DFT results

ordered Ge₀.₇₅Si₀.₂₅ (C2/m, monoclinic) / DFT-HSE06 / calculated direct gap Eg,dir: 0.479 eV
TiRu2NbO8 (Cmmm) / DFT-r2SCAN / calculated Eg: 0.00 eV
rock-salt CsCl (Fm-3m), +2% biaxial strain in the (001) plane, other dimensions held / DFT-PBEsol / softest optical mode frequency at q = 0 (negative if unstable): 82.25 cm^-1 / ε∞ (isotropic average): 2.444 / long-wavelength refractive index n∞ averaged over polarisation directions: 1.563 / optical birefringence (extraordinary minus ordinary): 0.009; vs experiment: unstrained CsCl (B1, Fm-3m): refractive index 1.534 (at 589 nm, high-temperature form); unstrained CsCl (Pm-3m): electronic permittivity 2.6 (table mostly at 300 K)
GeSb₂O₆ (P3̄1m, trigonal) / DFT (LDA) / average volume per atom: 13.0 Å³/atom
ZnSnGe₂O₄ (Cm, monoclinic) / rev-vdW-DF2 / average volume per atom: 13.8 Å³/atom
AuIn₄ (Ccce, orthorhombic), +1% biaxial strain in the (010) plane / DFT-r2SCAN / average volume per atom: 25.1 Å³/atom
ordered Sn₀.₅Ge₀.₅O₂ (I4₁md, tetragonal) / DFT-PBE / E_f: -1.59 eV per atom
CsNiInF₆ (Imma, orthorhombic) / PBE+U / net spin moment: 0.00 μB per atom
InGaSbAs (P3m1, trigonal) / optB88-vdW / average volume per atom: 30.4 Å³/atom
LiAgF₂ (R3̄m, rhombohedral) / DFT-PBEsol / compression modulus: 67 GPa
BaZrIn₆ (P4/mmm, tetragonal), -1% uniaxial strain along [001] / revPBE / mean density of states in a window of roughly ±0.2 eV centred on EF: 0.573 states/eV per atom / strain energy Es: 0.489 meV/atom / axial stress under uniaxial loading (tensile positive): -0.475 GPa
ScLuO3 (R32) / MACE-MPA-0+D3(BJ) (machine-learned potential) / E_f: -3.83 eV per atom
face-centered cubic gold / DFT-PBEsol (remark: doubtful) / nearest-neighbor distance averaged over all atoms: 2.901 angstrom / ⟨d⟩ from the Au site to its 12 NNs: 2.901 angstrom
15R-ZnS (R3m), -0.5% uniaxial strain along [1-100] / SevenNet-0 (machine-learned potential) / average volume per atom: 20.2 Å³/atom; vs experiment: unstrained ZnS (15-layer polytype, R3m): volume 19.85 Å³/atom (diffraction)
Ni7Si4 (P-6m2) / DFT (LDA) / E_f: -0.52 eV per atom
ordered Hf₀.₇₅Zr₀.₂₅O₂ (Pmm2, orthorhombic) / DFT-PBEsol / softest optical mode frequency at q = 0 (negative if unstable): 79.10 cm^-1
Li2TaNbO6 (R-3), +3% uniaxial strain along [11-20], other dimensions held / HSE06@PBE / calculated direct gap Eg,dir: 4.714 eV
RuRh (R3̄m, rhombohedral) / DFT-PBEsol / calculated density: 12.63 g/cm^3 / nearest-neighbor distance averaged over all atoms: 2.662 angstrom / unit cell dimension a: 2.662 angstrom / lattice parameter c: 13.11 angstrom / ⟨d⟩ from the Rh site to its 12 NNs: 2.666 angstrom
Ga2PSb (P-4m2), +3% biaxial strain in the (001) plane, other dimensions held / DFT-PBEsol / softest optical mode frequency at q = 0 (negative if unstable): 72.91 cm^-1
BaHgPb (C2/m, monoclinic), +3% biaxial strain in the (001) plane / SevenNet-0 (machine-learned potential) / strain energy Es: 6.618 meV/atom / ⟨σ∥⟩ (tension positive): 0.970 GPa
GaAlAsSb (R3m), -2% biaxial strain in the (0001) plane / PET-MAD-S 1.6+D3(BJ) (machine-learned potential) (remark: without LO-TO splitting) / highest optical phonon frequency at Γ: 347 cm^-1
wurtzite magnesia (P6₃mc, hexagonal), at 6 GPa / DFT-PBEsol / effective mass of electrons: 0.36 m_0
Na₂TaNbO₆ (P4/m, tetragonal), +1% biaxial strain in the (001) plane / DFT-PBE / lattice strain Δd/d0 of the (001) planes: -0.270 %
anatase-type zirconium oxide (I4₁/amd, tetragonal) / DFT-PBEsol / E_f: -3.50 eV per atom; vs experiment: ZrO2 (phase not stated): formation enthalpy -1090 kJ/mol (298 K)
CdSnO₃ (cadmium metastannate) (C2/m, monoclinic) / DFT-PBEsol / E_f: -1.42 eV per atom
KBiO2 (R-3m) / DFT-PBE / hole effective mass (harmonic mean over directions): 2.199 m_0
Sn₃S₂Se₄, isolated sheet / DFT-HSE06 (remark: doubtful) / electron affinity χ: 5.19 eV
ordered In₀.₂₅Ga₀.₇₅N (Cm, monoclinic), -0.5% biaxial strain in the (100) plane / CHGNet 0.3.0 (machine-learned potential) / strain energy Es: 0.470 meV/atom / ⟨σ∥⟩ (tension positive): -1.177 GPa
WHfSTe3 (P-3m1), on the lattice of WMoSTe3 / rev-vdW-DF2 / nearest-neighbor distance averaged over all atoms: 2.672 angstrom / ⟨d⟩ from the Hf site to its 6 NNs: 2.697 angstrom
1T-platinum diselenide (P3̄m1, trigonal) / PBE+D3(BJ) / calculated density: 9.884 g/cm^3 / nearest-neighbor distance averaged over all atoms: 2.526 angstrom / unit cell dimension a: 3.773 angstrom / lattice parameter c: 4.812 angstrom / ⟨d⟩ from the Se site to its 3 NNs: 2.526 angstrom; vs experiment: density 9.53 g/cm³, a = 3.724, c = 5.062 Å (trigonal, C6)
Mg₃MnO₄ (Pm3̄m, cubic), -1% biaxial strain in the (001) plane / rigid-ion Morse (force field) / average volume per atom: 9.8 Å³/atom
spinel Sc₂MnSe₄, -4.5% uniaxial strain along [001], other dimensions held / SevenNet-l3i5 (machine-learned potential) / strain energy Es: 11.55 meV/atom / axial stress under uniaxial loading (tensile positive): -3.186 GPa